First-principles data

| Crystal | Space group | Case | Functional | Result | experimental value |
|---|---|---|---|---|---|
| O₈Ta₂W | Cmcm | (100) facet | HSE06, as a correction to r²SCAN+rVV10 | ionisation energy by HSE06 8.13 eV; electron affinity by HSE06 at the most stable face 4.95 eV | - |
| CsKSi2 | R3 | - | DFT (r2SCAN) | magnetic moment 0.0 μB per atom | - |
| Ba5Ru2O9I2 | P63mc | - | r²SCAN+rVV10 | shear modulus 25 GPa; Young's modulus 61 GPa | - |
| Sb₂Te₃ | Pmma | - | r²SCAN+D4 | shear modulus 17 GPa; Young's modulus 42 GPa | Sb2Te3 (R-3m): shear modulus = 18 GPa (polycrystal, 300 K, resonant ultrasound), Young's modulus = 45 GPa (polycrystal, 300 K, resonant ultrasound) |
| AuIr₃PtTa | C2/m | (001) facet | DFT (r2SCAN) | surface energy 1.1 J/m² | - |
| Fe₂Mn₂O₁₃Sr₆ | P4/mmm | - | DFT (r2SCAN) | volume 13 Å³ per atom | - |
| Co₅Ge | C2/m | - | DFT (r2SCAN) | largest atomic moment 1.92 μB; magnetisation 1.44 T; size of the spin polarisation at Fermi level 58 %; lead of parallel spins over the best other order 24.4 meV per magnetic atom | - |
| HfTi2Ta2C4As | P63/mmc | - | DFT-PBEsol | volume 12 Å³ per atom | - |
| Hf₃NSi₃TaW | P6₃22 | (213̄0) facet | DFT (r2SCAN) | work function 4.5 eV | - |
| MgN₄NbSc₂ | Cmmm | - | DFT (r2SCAN) | density 5.02 g/cm³; energy above competing phases 38 meV/atom; cohesive energy 6.13 eV/atom; states at Fermi level 0.22 per eV per atom | - |
| BFHO₄V | P1̄ | (001) facet | r²SCAN+U+rVV10 | surface energy 0.2 J/m² | - |
| TaFeB | P-62m | - | DFT (r2SCAN) | volume 11 Å³ per atom | - |
| CuO₈ScW₂ | C2/c | - | hybrid DFT (HSE06) | theoretical band gap 1.9 eV | - |
| AsSSc₂ | P6₃/mmc | - | DFT (r2SCAN) | volume 19 Å³ per atom | - |
| half-Heusler IrSbZr | - | - | r²SCAN+rVV10 | volume 21 Å³ per atom | - |
| AgAlSe₄Zn₂ | I4̄2m | - | hybrid DFT (HSE06) | magnetic moment 0.0 μB per atom | - |